DFT results

Task: estimate the MACE-MPA-0 (machine-learned potential) result for Os<sub>3</sub>Ge (space group Pm-3m, cubic).
Answer: atomic volume 14 Å3/atom

Q: What does DFT-PBEsol give for ScTi2Cr3 (space group P4/mmm) (remark: doubtful)?
A: The atomic volume is 15 Å3/atom.

Task: estimate the MACE-MPA-0+D3(BJ) (machine-learned potential) result for CaBiSe<sub>2</sub>Br (space group C2/m, monoclinic) ((001) biaxial strain, ε = +1.5%).
Answer: atomic volume 30 Å3/atom

Task: estimate the DFT-HSE06 result for Rh ((110) biaxial strain, ε = -2%).
Answer: atomic volume 13 Å3/atom
In the lab, unstrained Rh (Fm-3m) shows a volume of 13.75 Å³/atom (diffraction).

Q: What does vdW-DF2 give for WMo<sub>2</sub>NbSe<sub>8</sub> (space group P3m1, trigonal)?
A: The atomic volume is 24 Å3/atom.

Task: estimate the MACE-MPA-0 (machine-learned potential) result for Au<sub>3</sub>TaTe<sub>4</sub> (space group P-42m, tetragonal) ((001) biaxial strain, ε = +2%).
Answer: atomic volume 32 Å3/atom

Q: What does DFT-r2SCAN give for Hg<sub>3</sub>S<sub>2</sub>Se (space group P6<sub>3</sub>mc, hexagonal) ((0001) biaxial strain, ε = +2%)?
A: The atomic volume is 28 Å3/atom.

Q: What does rigid-ion Morse (force field) give for Sr<sub>3</sub>Sc<sub>2</sub>O<sub>6</sub> (space group I4/mmm, tetragonal)?
A: The atomic volume is 15 Å3/atom.